Na2Mn2(C2O4)3·2H2O (P21/c): theory against experiment

### Volume
| source | value | notes |
|---|---|---|
| expt. | 11.80 Å³/atom | 130 K, diffraction |
| r2SCAN+U+rVV10 | 11.44 Å³/atom | calculated |